Calculated properties

Task: estimate the HSE06 result for Ag2CaSnCl6 in R3.
Answer: formation energy per atom -1.3 eV per atom

Task: estimate the HSE12s result for V3S2 in I4/mmm (at 6 GPa).
Answer: density of states within about 0.2 eV of the Fermi energy 0.480 states/eV per atom

Q: What does PET-MAD-S 1.6 (machine-learned potential) give for Fr2MgTe2 in Ibam (remark: without LO-TO splitting)?
A: The maximum zone-center phonon frequency (no LO-TO splitting) is 268 cm-1.

Task: estimate the PBEsol result for LuScN2 in P3m1 (remark: without LO-TO splitting).
Answer: maximum zone-center phonon frequency (no LO-TO splitting) 614 cm-1

Q: What does HSE06 give for hafnium diselenide in P63mc?
A: The theoretical electronic band gap is 1.2 eV.
Measurements on HfSe2 (P-3m1) find a band gap of 1.1 eV.

Q: What does PBEsol give for Mg3HgTe4 in P-43m (under 4 GPa pressure) (remark: without LO-TO splitting)?
A: The maximum zone-center phonon frequency (no LO-TO splitting) is 295 cm-1.

Q: What does rSCAN give for AgAuAl2S4 in I-4?
A: The mean atomic volume is 21 Å³ per atom.

Q: What does PET-MAD-S 1.6 (machine-learned potential) give for TaMoGe2Si2 in Amm2?
A: The mean atomic volume is 15 Å³ per atom.

Q: What does r²SCAN give for Ba2Nb2O7 in C2/m?
A: The mean atomic volume is 20 Å³ per atom.

Q: What does rVV10 give for Ge2S3Se in P-3m1?
A: The mean atomic volume is 21 Å³ per atom.

Q: What does SevenNet-l3i5 (machine-learned potential) give for MgZnSeTe in R3m?
A: The GH is 17.73 GPa, the VRH-averaged elastic modulus E is 46.92 GPa, the elastic stiffness constant C11 is 77.10 GPa, the elastic stiffness constant C12 is 35.10 GPa, the elastic stiffness constant C13 is 26.38 GPa and the elastic stiffness constant C33 is 69.77 GPa.

Task: estimate the r2SCAN+D4 result for Cu2AlBSe4 in I-4 (remark: without LO-TO splitting).
Answer: maximum zone-center phonon frequency (no LO-TO splitting) 546 cm-1

Task: estimate the r²SCAN result for Sc2Co2MnCuGe4 in C222 (remark: without LO-TO splitting).
Answer: maximum zone-center phonon frequency (no LO-TO splitting) 321 cm-1

Task: estimate the PET-MAD-S 1.6 (machine-learned potential) result for Ga2Al2N3As in Pm.
Answer: formation energy per atom -0.7 eV per atom

Task: estimate the PBEsol result for LiLaScCd in F-43m.
Answer: elastic stiffness constant C44 28.66 GPa, νH 0.341, polycrystalline longitudinal elastic wave velocity vl 3.666 km s⁻¹, polycrystalline transverse sound velocity 1.799 km s⁻¹ and Debye temperature from elastic wave velocities 206.0 K

Task: estimate the r²SCAN result for TiTaMnNi in F-43m (ε_biax = -0.5% in the (001) plane).
Answer: density of states within about 0.2 eV of the Fermi energy 1.097 states/eV per atom, Fermi velocity averaged over the Fermi surface 2.843 10⁵ m/s, strain energy 0.548 meV atom⁻¹ and average in-plane stress (tensile positive) -1.290 GPa

Q: What does PBEsol give for rock-salt magnesium oxide (under uniaxial strain of +1.5% in the [111] direction)?
A: The strain energy is 2.139 meV atom⁻¹ and the uniaxial stress (+ tensile, − compressive) is 4.954 GPa.

Q: What does LDA give for barium gallate in P6322?
A: The formation energy per atom is -2.5 eV per atom.

Q: What does LDA give for HgMn3S2Te2 in Cm?
A: The magnetic moment per atom is 0.0 μB per atom.

Task: estimate the r²SCAN result for In3AlP4 in R3m.
Answer: ε(0) 12

Task: estimate the PBEsol result for Hf4SeS in P-6m2.
Answer: formation energy per atom -1.0 eV per atom

Task: estimate the SevenNet-0+D3(BJ) (machine-learned potential) result for LaPbO2Cl in P21/m.
Answer: formation energy per atom -2.5 eV per atom

Task: estimate the PBEsol result for Ta2Ti2Ru in I4/mmm.
Answer: density of states within about 0.2 eV of the Fermi energy 1.275 states/eV per atom, GH 73.80 GPa, VRH-averaged elastic modulus E 195.2 GPa, elastic stiffness constant C11 273.1 GPa, elastic stiffness constant C12 163.8 GPa and elastic stiffness constant C13 142.2 GPa

Q: What does rev-vdW-DF2 give for AlB2N3 in Cm (under uniaxial strain of -1% in the [100] direction)?
A: The mean atomic volume is 9 Å³ per atom.

Task: estimate the PET-OMat-S (machine-learned potential) result for Ti6HfNb2In3 in Cmmm (ε_biax = -1.2% in the (001) plane).
Answer: mean atomic volume 19 Å³ per atom

Q: What does WC give for K2NaSb in F-43m?
A: The formation energy per atom is -0.4 eV per atom.

Task: estimate the HSE06 result for TiAuSi2 in P4/mmm (in the TiAuAl2 lattice).
Answer: density of states within about 0.2 eV of the Fermi energy 0.399 states/eV per atom and Fermi velocity averaged over the Fermi surface 5.865 10⁵ m/s

Q: What does r²SCAN give for CsRb2KAu2Bi2 in Pm?
A: The electron effective mass m* is 0.27 m0.

Q: What does PET-OMat-S (machine-learned potential) give for RbBeCl3 in Cmc21 (under uniaxial strain of +2.4% in the [001] direction)?
A: The mean atomic volume is 30 Å³ per atom.

Q: What does PBEsol+DMFT give for BaNiSn3 in I4mm?
A: The theoretical electronic band gap is 0.0 eV.

Q: What does r²SCAN give for BeAg2GeSe4 in I-42m (remark: doubtful: the gap is so narrow that the bands may be inverted)?
A: The hole effective mass mh* harmonically averaged over directions is 0.167 m0.

Task: estimate the r²SCAN result for zirconium nitride in P-62m (ε_biax = +2.4% in the (0001) plane).
Answer: lattice strain perpendicular to the (0001) planes -1.062 %